First-principles data

We ran r²SCAN on Be3Ni2Zr in P6/mmm, No. 191 and found that its crystal density is 5.83 g/cm³, its cohesive energy Ec is 4.85 eV per atom and its D(EF) is 0.55 per eV per atom.
Measurements on HgIn2S4 (Fd-3m) find a smallest direct gap of 1.75 eV (optical reflection). We ran HSE06 on HgIn2S4 in P-42c and found that its computed minimum direct band gap is 2.08 eV.
When W2Ta2GdC5 in R-3m, No. 166 is calculated with r²SCAN, the crystal density is 13.60 g/cm³, the decomposition energy (negative if stable) is 148 meV atom⁻¹, the cohesive energy Ec is 7.69 eV per atom and the D(EF) is 0.28 per eV per atom.
We ran r2SCAN+D4 on HfMoO7Te in P3m1, No. 156 and found that its volume is 14.5 A^3/atom.
We ran r²SCAN on ReTa3S6 in P6322, No. 182 and found that its formation enthalpy is -1.07 eV per atom.
When ScRbSiO4 in I-4, No. 82 is calculated with DD-r2SCANH with spin-orbit coupling, the computed bandgap energy is 8.07 eV.
We ran r²SCAN on Ni2ScYSi4 in Pmma, No. 51 and found that its formation enthalpy is -0.81 eV per atom.
We ran mBJ on CsRb2Bi in Fm-3m and found that its computed TB-mBJ direct–fundamental bandgap difference ΔEg is 0.12 eV.